[r2SCAN] WMoSeTe3, S substituting for Te (site 1 of 3) in a sheet, 1 in 18: ΔE_sub = -1.2 eV
[PET-OMat-S (machine-learned potential)] PtAgCu₂ (space group P4/mmm, no. 123), (110) face, 3.9 Å thin film: γ_surf = 1.5 J m⁻²
[vdW-DF2] HfCu₄Zn₄ (space group I4/mmm, no. 139), (100) face, 16.8 Å thin film: DOS near EF (about ±0.2 eV) = 0.380 states/eV per atom
[MVS] Ca2Al2O5 (space group Ima2), Pd substituting for Ca, 25% Pd: cell spin magnetic moment = 1.999 μB, maximum spin magnetic moment on a single atom = 1.443 μB
[r2SCAN] Mg₂Au₄AgZn (space group P4/mmm, no. 123), Cu_Mg defect (14-fold site), site fraction 1/8: ⟨dNN⟩ (dopant site, 14-fold coordination) = 3.002 Å, lattice volume change on a per-atom basis = -0.985 %
[PBEsol] PrB₄ (space group P4/mbm, no. 127): magnetic moment = 0.4 μ_B/atom; vs measured: saturation moment per atom = 0.42 μB (magnetization)
[PBEsol] CsNaSb (space group I4/mmm, no. 139), Si_Sb defect, site fraction 1/10: ΔE_sub = 1.8 eV
[rev-vdW-DF2] Ag4Sn3Se8 (space group R-3m), neutral Se vacancy (4-fold site), 30-atom cell: DOS near EF (about ±0.4 eV) = 0.407 states/eV per atom
[PBEsol] Ba2BiTaO6 (space group C2/m), Ru substituting for Bi, 1 in 4: cell spin magnetic moment = 1 μB, maximum spin magnetic moment on a single atom = 0.601 μB
[PBEsol] MgV2O4 (space group Imma), Ag substituting for Mg, 1 in 4: ΔE_sub = 4.7 eV
[PBEsol] PdNi₄AlP (space group P4/mmm, no. 123), Cu_Pd defect, site fraction 1/4: DOS near EF (about ±0.4 eV) = 0.334 states/eV per atom
[LDA] Ti₃Cu₂O (space group P4₁32, no. 213): DOS near EF (about ±0.4 eV) = 0.944 states/eV per atom